Calculated properties

Q: What does r²SCAN+D3(BJ) give for GaInSSe (Pm, monoclinic)?
A: The mean atomic volume is 25 Å3/atom.

Task: estimate the hybrid DFT (HSE06) result for Si3C (Imm2, orthorhombic) ((001) biaxial strain, ε = -3%).
Answer: mean atomic volume 14 Å3/atom

Task: estimate the PET-OMat-S (machine-learned potential) result for Al2Ga2PAs3 (Amm2, orthorhombic).
Answer: mean atomic volume 23 Å3/atom

Q: What does GFN1-xTB (tight binding) give for B5N2P2As (I-4m2, tetragonal)?
A: The mean atomic volume is 10 Å3/atom.

Task: estimate the SevenNet-0+D3(BJ) (machine-learned potential) result for AsSeCl (P21/m) (remark: doubtful: it relaxed to a cell whose proportions differ from the given one's by over 8%).
Answer: mean atomic volume 24 Å3/atom

Q: What does AM05 give for wurtzite GaN?
A: The mean atomic volume is 11 Å3/atom.
Measurements on GaN (P63mc) find a volume of 11.52 Å³/atom (diffraction).

Q: What does PET-OMAD-S (machine-learned potential) give for Zn4AsPN6 (Cm, monoclinic) ((010) biaxial strain, ε = -1%)?
A: The mean atomic volume is 11 Å3/atom.

Task: estimate the hybrid DFT (HSE06) result for ZnPd3 (Pm-3m, cubic).
Answer: mean atomic volume 15 Å3/atom

Q: What does DFT (LDA) give for BaCa2ZnO4 (Cmmm)?
A: The mean atomic volume is 14 Å3/atom.

Task: estimate the SevenNet-0+D3(BJ) (machine-learned potential) result for RbNa2SbO4 (I-42m).
Answer: mean atomic volume 17 Å3/atom

Task: estimate the DFT (r2SCAN) result for KCl2 (I4/mmm, tetragonal).
Answer: mean atomic volume 32 Å3/atom

Q: What does hybrid DFT (HSE06) give for GaPt2Mg2 (C2/m, monoclinic)?
A: The mean atomic volume is 17 Å3/atom.